Computed values

Q: What does optPBE-vdW give for orthorhombic ZrPSe (Immm)?
A: The volume is 20 Å³/atom.

Task: estimate the PBEsol result for tetragonal Tl₂SeI₄ (I4/mmm).
Answer: volume 39 Å³/atom

Task: estimate the AM05 result for Li3Sn (Fm-3m) (at 3 GPa).
Answer: volume 16 Å³/atom

Task: estimate the HSE06 result for TaNbVW (F-43m).
Answer: volume 16 Å³/atom

Task: estimate the r²SCAN+SOC result for triclinic W₈NbMo intermetallic (P1̄).
Answer: volume 16 Å³/atom

Q: What does optPBE-vdW give for cubic LiNbCoAl intermetallic (F4̄3m)?
A: The volume is 13 Å³/atom.

Task: estimate the SCAN+rVV10 result for Be2SeS (Imma).
Answer: volume 17 Å³/atom

Task: estimate the PBEsol result for rhombohedral ScNaSSe (R3m).
Answer: volume 23 Å³/atom

Task: estimate the LDA result for GaS (Pnnm).
Answer: volume 19 Å³/atom
When GaS (P63/mmc) is measured, the volume is 21.57 Å³/atom (diffraction).

Q: What does r2SCAN give for wurtzite CdS (P6₃mc) (at 1.5 gigapascals)?
A: The volume is 25 Å³/atom.
In experiments on CdS (P63mc) at ambient pressure, the volume is 25.12 Å³/atom (diffraction).

Q: What does optPBE-vdW give for monoclinic K₄Pd₂SO₅ (Cm)?
A: The volume is 16 Å³/atom.

Task: estimate the PET-OMAD-S (machine-learned potential) result for In2Al2PSb3 (R3m).
Answer: volume 29 Å³/atom

Q: What does SevenNet-0 (machine-learned potential) give for trigonal Ga₂NAs (P3m1) (ε_biax = +1.5% in the (112̄0) plane)?
A: The volume is 18 Å³/atom.

Task: estimate the SevenNet-l3i5 (machine-learned potential) result for orthorhombic GeHfO₄ (C222₁).
Answer: volume 26 Å³/atom
Measurements on GeHfO4 (I41/a) find a volume of 10.34 Å³/atom (diffraction).

Task: estimate the PBEsol result for Sc3Ni2Zn (P4/mmm) (-1.2% biaxial strain in the (100) plane).
Answer: volume 16 Å³/atom

Q: What does r2SCAN give for Cd7HgSe8 (P3m1)?
A: The volume is 29 Å³/atom.

Q: What does SOGGA give for hexagonal YRh₃B₂ (yttrium rhodium boride) (P6/mmm)?
A: The volume is 13 Å³/atom.

Task: estimate the HSE06 result for cubic MgTiZn₂ intermetallic (Fm3̄m).
Answer: volume 16 Å³/atom

Task: estimate the HISS result for YNi3Ag2 (P6/mmm).
Answer: volume 16 Å³/atom

Task: estimate the r2SCAN result for In5GaAs2Bi4 (C2).
Answer: volume 34 Å³/atom

Q: What does PBEsol give for orthorhombic Sr₂Ru₄Si₃Ge (Amm2) (remark: doubtful: it relaxed to a cell whose proportions differ from the given one's by over 8%)?
A: The volume is 18 Å³/atom.

Q: What does r2SCAN give for tetragonal Rh₃Al₂In intermetallic (P4/mmm)?
A: The volume is 14 Å³/atom.

Q: What does SevenNet-l3i5+D3(BJ) (machine-learned potential) give for orthorhombic Sn₂OFI (Cmme)?
A: The volume is 22 Å³/atom.

Task: estimate the AM05 result for tetragonal AgCuZnSiSe₄ (I4̄).
Answer: volume 22 Å³/atom

Task: estimate the rVV10 result for trigonal VWS₃Se (P3m1).
Answer: volume 19 Å³/atom

Task: estimate the WC result for LiRuIn2 (Fm-3m).
Answer: volume 17 Å³/atom
Experiment gives it a volume of 16.69 Å³/atom (diffraction).

Task: estimate the mBEEF result for orthorhombic MgPtPdSi (magnesium platinum palladium silicide) (Pmmm).
Answer: volume 14 Å³/atom

Task: estimate the PET-OMAD-S (machine-learned potential) result for CsZnAs (P63/mmc).
Answer: volume 30 Å³/atom

Task: estimate the SevenNet-l3i5 (machine-learned potential) result for tetragonal Au₆Ag intermetallic (P4/mmm).
Answer: volume 20 Å³/atom

Task: estimate the HISS+SOC result for Ti4PdAg (Cmmm).
Answer: volume 16 Å³/atom

Q: What does BLYP+D3(BJ) give for tetragonal MgZn₂O₃ (magnesium zinc oxide) (I4/mmm) (at 6 gigapascals)?
A: The volume is 9 Å³/atom.

Task: estimate the r2SCAN result for cubic K₂LiAlH₆ (ε_biax = -0.8% in the (001) plane).
Answer: volume 12 Å³/atom